| Formula | Space group | Case | Theory | Remark | Result | observed |
|---|---|---|---|---|---|---|
| USiS | P4/nmm, no. 129 | neutral V(Si) defect, 24-atom cell, chemical potentials of the pure elements | BEEF-vdW | doubtful: it includes the strain energy of another functional's geometry | formation energy 1.90 eV | - |
| Ga4AlAs5 | Cm, no. 8 | - | MACE-MPA-0 (machine-learned potential) | - | formation energy -0.38 eV per atom | - |
| TaNi2Al3 | P4/mmm, no. 123 | (110) slab, d_slab = 4.0 Å | vdW-DF3-opt2 | doubtful: it includes the strain energy of another functional's geometry | surface energy 1.99 J/m² | - |
| Y2MnPt3Al4 | P-4m2 | neutral Pt vacancy (5-fold site), 30-atom cell | r²SCAN | - | mean outward shift of the defect site's first shell of neighbours -0.053 Å; largest shift of a host atom 0.099 Å | - |
| CoNiCu2 | P3m1, no. 156 | Ga(Ni) defect (next to 3 Co, 3 Cu and 6 Ni), doped with 25% gallium | r²SCAN | - | density of states within about 0.4 eV of the Fermi level 0.589 states/eV per atom; largest spin moment on one atom 1.983 μB | - |
| Cs2RbTcO4 | I-42m, no. 121 | - | GGA-PBEsol | - | highest zone-centre vibration of the computed cell 784.1 cm⁻¹ | - |
| Sc6PdSi2 | P-62m | - | SevenNet-l3i5 (machine-learned potential) | - | shear modulus (Hill average) 25.46 GPa; Young's modulus (Hill average) 69.74 GPa; elastic constant C11 121.0 GPa; elastic constant C12 71.42 GPa; elastic constant C13 80.46 GPa; elastic constant C33 99.27 GPa | - |
| TaNiGa | P31m, no. 157 | Sn(Ga) defect, site fraction 1/9 | r²SCAN | - | substitution energy 1.26 eV | - |
| Cu2GeS3 | Imm2, no. 44 | (100) slab, d_slab = 7.5 Å | r²SCAN | - | computed band gap 0.33 eV | bulk Cu2GeS3 (Cc): band gap 1.59 eV (exciton photoluminescence) |
| IrCoGa2 | P4/mmm | - | GGA-PBEsol | - | density of states within about 0.2 eV of the Fermi level 0.412 states/eV per atom; mean Fermi velocity 3.700 10⁵ m/s; spin polarisation near the Fermi level 7.82 %; shear modulus (Hill average) 84.22 GPa; Young's modulus (Hill average) 223.7 GPa; elastic constant C11 304.6 GPa | - |
| NbVRu2 | P4/mmm, no. 123 | - | r2SCAN+rVV10 | - | density of states within about 0.2 eV of the Fermi level 0.815 states/eV per atom; mean Fermi velocity 3.942 10⁵ m/s | - |
| CoPtCu | I4mm, no. 107 | (100) slab, d_slab = 10.6 Å | HSE | - | magnetic moment 0.85 μB per atom | - |